HSE predicts that hexagonal InV4SiC2 [P-6m2] has a mean density of states in a window of roughly ±0.2 eV centred on E$_{F}$ of 0.372 states/eV per atom.

HSE predicts that molybdenum mononitride (MoN) [P6$_{3}$/mmc, no. 194] ((11$\bar{2}$0)-plane biaxial strain: -2.4%) (remark: without LO-TO splitting) has a highest Γ-point phonon frequency of 676 cm^-1.

MS2 gives SrCaAgP [F$\bar{4}$3m, no. 216] (remark: doubtful: the gap is so narrow that the bands may be crossed or inverted) a calculated minimum vertical band gap of 0.380 eV.

PBEsol+SOC predicts that ScNbSi [P4/nmm] has a mean density of states in a window of roughly ±0.4 eV centred on E$_{F}$ of 0.786 states/eV per atom.

HSE gives NaBaZr2O6 [P4/mmm] (on the lattice of NaBaNb2O6) a calculated band gap of 0.0 eV.

SevenNet-l3i5 (machine-learned potential) gives fluorite-type yttrium dihydride an average volume per atom of 12 Å³ per atom. Measurements on it find a volume of 11.71 Å³/atom (diffraction).

LDA+U+SOC predicts that Sc$_{3}$FeO [Pm$\bar{3}$m, no. 221] has a magnetic moment of 0.4 μB per atom.

GAM gives V5Ni [P-1] a mean density of states in a window of roughly ±0.4 eV centred on E$_{F}$ of 1.167 states/eV per atom.

GGA-PBEsol predicts that SnHfSi$_{2}$O$_{8}$ [P2/m, no. 10] has a static dielectric constant κ of 18.

GGA-PBEsol gives TaRh$_{2}$Zn [P4/mmm, no. 123] a Debye temperature (elastic) of 304.4 K.

GGA-PBEsol predicts that Nb$_{3}$Mo [C2/m, no. 12] has an a of 5.571 Å, a b of 9.201 Å, a lattice parameter c of 3.219 Å, a density of 9.206 g/cm³, an average distance from each atom to its closest neighbor of 2.757 Å and an average nearest-neighbor distance around Nb (CN = 8) of 2.811 Å.

MACE-MPA-0 (machine-learned potential) predicts that Mg5S3Se2 [Cm] has a ΔE$_{f}$ of -1.3 eV/atom.

r²SCAN gives HfPdNi [I4mm, no. 107] an a of 3.291 Å, a lattice parameter c of 8.523 Å, a density of 12.36 g/cm³ and an average distance from each atom to its closest neighbor of 2.693 Å.

GGA-PBEsol predicts that FePt2Hg [P4/mmm] has an elastic tensor component C$_{12}$ of 115.3 GPa, an elastic tensor component C$_{13}$ of 162.2 GPa, an elastic tensor component C$_{33}$ of 246.7 GPa, an elastic tensor component C$_{44}$ of 50.44 GPa, a maximum local spin moment of 3.038 μ_B and a ν$_{H}$ of 0.368.

r2SCAN+SOC predicts that TaVN$_{2}$ [Cmc2$_{1}$, no. 36] has a ΔE$_{f}$ of -1.3 eV/atom.

HSE predicts that Sr$_{3}$S$_{2}$Se [P$\bar{3}$m1, no. 164] has a calculated band gap of 3.2 eV.

GGA-PBEsol predicts that Y$_{2}$BC$_{3}$ [Imm2, no. 44] has a ΔE$_{f}$ of 0.1 eV/atom.

r²SCAN gives Sr$_{4}$SnAs [Cmcm, no. 63] an average volume per atom of 36 Å³ per atom.

HSE predicts that Ba$_{2}$InO$_{3}$F [P4/nmm, no. 129] has an average volume per atom of 17 Å³ per atom.

PET-OMat-S (machine-learned potential) predicts that MoZnAl$_{2}$ [I$\bar{4}$m2, no. 119] has an elastic tensor component C$_{44}$ of 97.76 GPa, a ν$_{H}$ of 0.208, a longitudinal wave velocity of the polycrystalline aggregate of 6.636 km s⁻¹, a shear sound speed (polycrystalline) of 4.028 km s⁻¹ and a Debye temperature (elastic) of 539.4 K.

SevenNet-0 (machine-learned potential) predicts that WPdNi$_{2}$Ge$_{2}$ [P4mm, no. 99] has an elastic tensor component C$_{11}$ of 169.8 GPa, an elastic tensor component C$_{12}$ of 176.1 GPa, an elastic tensor component C$_{13}$ of 143.8 GPa, an elastic tensor component C$_{33}$ of 253.7 GPa and an elastic tensor component C$_{44}$ of -70.76 GPa.

r²SCAN gives MgCu2Ga [P4/mmm] (+1.2% shear strain between [100] and [001]) an average distance from each atom to its closest neighbor of 2.626 Å, a minimum first-shell distance around Ga of 2.626 Å and a distance from gallium to the furthest atom in its first coordination sphere of 2.879 Å.

OFR2 predicts that LaFI$_{2}$ [P6$_{3}$/mmc, no. 194] has a calculated minimum vertical band gap of 2.791 eV.

GGA-PBEsol gives Ag2MgSiS3Se [Cm] a compression modulus of 64 GPa.